Computed values

DFT (PBEsol) gives ScHfSiGe (space group No. 31) a volume per atom of 17.6 Å³/atom.
DFT (PBE) gives B1 vanadium carbide a volume per atom of 9.0 Å³/atom. As measured, it has a volume of 9.14 Å³/atom (diffraction).